1. MgTiIrAl [#216]: MACE-MPA-0 (machine-learned potential) atomic volume 15 Å^3/atom
2. Pt6ZnGa [#65]: DFT-HSE06 atomic volume 15 Å^3/atom
3. PtNi5 [P4/mmm]: HSEsol atomic volume 11 Å^3/atom
4. FePtNi2 [F222]: DFT-HSE06 atomic volume 13 Å^3/atom
5. La2Pt3Si [#25]: AM05 atomic volume 22 Å^3/atom
6. ordered PbGe0.5Si0.5O4 [#12]: DFT-PBEsol atomic volume 11 Å^3/atom
7. NbRu [#129]: AM05 atomic volume 16 Å^3/atom; vs observed: NbRu (P4/mmm): volume = 15.88 Å³/atom (diffraction)
8. Sc2HfGa [#123]: optB86b-vdW atomic volume 21 Å^3/atom
9. ZrWN [#157]: DFT-PBEsol atomic volume 13 Å^3/atom
10. CaAg2 [Imma], +3% biaxial strain in the (010) plane: DFT-HSE06 atomic volume 25 Å^3/atom; vs observed: unstrained CaAg2 (Imma): volume = 23.05 Å³/atom (diffraction)
11. 3R-tungsten disulfide: PET-OMat-S+D3(BJ) (machine-learned potential) atomic volume 18 Å^3/atom; vs observed: volume = 17.74 Å³/atom (diffraction)
12. ordered Hg0.5Zn0.5Se [#156]: vdW-DF3-opt1 atomic volume 26 Å^3/atom
13. Zr6WPt [#139], 1.5 GPa: EAM (force field) (remark: doubtful: it relaxed to a cell whose proportions differ from the given one's by over 8%) atomic volume 21 Å^3/atom
14. Sr2CN2F2 [#164], uniaxial [1-100] strain of -0.5%: WC atomic volume 17 Å^3/atom
15. CdAlGeN3 [#4]: DFT-HSE06 atomic volume 12 Å^3/atom
16. Zr6Cr3NiIr2 [#65]: DFT-PBEsol atomic volume 17 Å^3/atom